| Formula | Space group | System | measured | Method | Remark | Result |
|---|---|---|---|---|---|---|
| monoclinic Ga10Sb7PAs2 | No. 6 | - | - | DFT (PBEsol) | - | energy of mixing from Ga5P4As and Ga5Sb4As in the R3m structure 17.49 meV/atom |
| InN | - | (11-20)-oriented surface, 8.8 Å slab | - | DFT (PBE) | - | surface energy 1.25 J/m2 |
| monoclinic MoW2S4Se2 | No. 8 | free-standing 2D crystal, layer number N = 1 | - | r²SCAN+D3(BJ) | - | ionization energy 5.75 eV |
| tetragonal PtCoSi4 | No. 123 | (101)-oriented surface, 6.4 Å slab | - | DFT-LDA | - | work function 5.02 eV |
| orthorhombic ordered Mg0.25Zn0.75F2 | No. 71 | - | - | DFT (PBEsol) | - | formation energy -2.60 eV/atom |
| orthorhombic In3AlP2AsSb | No. 25 | - | - | DFT (PBEsol) | - | longitudinal speed of sound in a polycrystal 4.527 km/s; transverse speed of sound in a polycrystal 2.462 km/s; elastic Debye temperature 273.2 K |
| monoclinic Ni2Fe3 | No. 12 | (001)-oriented surface, 16.5 Å slab | - | MACE-MPA-0 (machine-learned potential) | - | surface energy 2.35 J/m2 |
| orthorhombic ordered Ta0.5Nb0.5N | No. 44 | (100)-oriented surface, 4.4 Å slab | - | DFT (PBE) | - | work function 3.98 eV |
| rhombohedral TaHfC2 | No. 166 | Zr-on-Hf substitution, 1 out of 7 | - | DFT-LDA | - | lattice constant a 3.171 Å; lattice constant c 15.61 Å; mean distance from the doped site to its 6 nearest neighbours 2.287 Å; change in volume per atom 0.227 % |
| vacancy-ordered double perovskite TiRb2Cl6 | - | (111)-oriented surface, 11.4 Å slab | - | DFT-LDA | doubtful: it includes the strain energy of another functional's geometry | surface energy 0.15 J/m2 |
| rhombohedral Sn4ZnMgCd2O12 | No. 146 | - | - | DFT (PBE) | doubtful: the cell and its end members may not have kept one structure | energy of mixing from CdZnSn2O6 and CdMgSn2O6 in the R3 structure 0.627 meV/atom |
| trigonal Zn3SeTe2 | No. 156 | Ga-on-Zn substitution (site 5 of 6), dopant: Ga, 5.56% | - | DFT (PBEsol) | - | theoretical widest gap near the Fermi level 0.612 eV; theoretical gap between filled and empty levels 0.000 eV |
| monoclinic Mg2GeSiN4 | No. 7 | neutral vacancy on the Si sublattice, 32-atom simulation cell | - | DFT (PBE) | doubtful | theoretical widest gap near the Fermi level 1.957 eV; theoretical gap between filled and empty levels 0.121 eV |
| rhombohedral Ga5PAs2Sb2 | No. 160 | (11-20)-oriented surface, 6.2 Å slab | - | r2SCAN meta-GGA | - | ionization energy 5.15 eV |
| orthorhombic GeS | - | free-standing 2D crystal, 2-layer slab | GeS (Pnma): electron affinity = 4.11 eV (photoemission ionisation energy minus band gap) | rSCAN | - | electron affinity 3.49 eV |
| Pb4SnSeTe4 | Imm2 | (100) surface, 4.6 Å film | - | DFT (PBE) | - | ionization energy 4.53 eV |
| Tl3AsSe3 | R3m | (11-20) surface, 4.9 Å film | - | DFT (PBEsol) | - | electron affinity 2.90 eV |
| rhombohedral CrNaSSe | No. 160 | neutral vacancy on the S sublattice, vs. pure elements, 28 atoms/cell | - | DFT (PBE) | - | formation energy 3.09 eV |
| rhombohedral AlZnScO4 | No. 160 | Si-on-Al substitution, 1 out of 4 | - | DFT (PBEsol) | - | lattice constant a 3.219 Å; lattice constant c 25.26 Å; mean distance from the doped site to its 5 nearest neighbours 1.759 Å; change in volume per atom 0.406 % |
| BiSb3Te6 | - | Br-on-Te substitution (site 1 of 6) in a sheet, 1 out of 12 | - | DFT (PBEsol) | doubtful | net spin moment of the cell 0.333 μB; largest spin moment on one atom 0.022 μB |
| LiBeP | P4/nmm | (100) surface, 7.2 Å film | - | HSE06@PBE | - | theoretical smallest direct gap 2.580 eV |
| monoclinic GeSi2N4 | No. 6 | B-on-Si substitution (site 1 of 4), 1 out of 8 | - | DFT (PBE) | doubtful: it includes the strain energy of another functional's geometry | substitution energy 2.74 eV |
| monoclinic MgSr2B2O6 | No. 12 | - | - | MACE-MPA-0+D3(BJ) (machine-learned potential) | - | formation energy -3.04 eV/atom |
| L11 PtCo | - | - | PtCo (tetragonal, P4/mmm): saturation moment per atom = 1.18 μB | DFT-LDA | - | net magnetic moment 1.03 μB/atom |
| SnGe2SeTe2 | P3m1 | (11-20) surface, 4.2 Å film | - | DFT (PBE) | - | mean distance to the nearest neighbour 2.734 Å; distance between the film's outermost nuclei 2.169 Å; shortest distance between two atoms 2.601 Å |
| Ga2PAs | P3m1 | (11-20) surface, 7.9 Å film | - | DFT (PBEsol) | - | ionization energy 5.37 eV |
| rhombohedral HfSiC2 | No. 160 | (11-20)-oriented surface, 6.6 Å slab | - | RPBE | - | ionization energy 3.66 eV |
| tetragonal NiPtCoRu | No. 99 | Cu-on-Co substitution, dopant: Cu, 12.5% | - | DFT (PBEsol) | doubtful | net spin moment of the cell 6.312 μB |
| GeSiO4 | P-421m | (001) surface, 11.1 Å film | - | PBE0@PBE | - | electron affinity 4.32 eV |
| trigonal AlInAsSb | No. 156 | (11-20)-oriented surface, 13.0 Å slab | - | r2SCAN meta-GGA | - | theoretical band gap 1.11 eV |
| HfZrNbN3 | C2 | Ta substituting for Zr, 1 in 5 | - | DFT (PBE) | - | lattice constant a 5.504 Å; lattice constant b 9.644 Å; lattice constant c 3.185 Å; mean distance from the doped site to its 6 nearest neighbours 2.233 Å; change in volume per atom -0.746 % |
| C54-TiSi2 | - | (001)-oriented surface, 4.3 Å slab | TiSi2 (Fddd): work function = 4.1 eV | DFT (PBE) | - | work function 4.01 eV |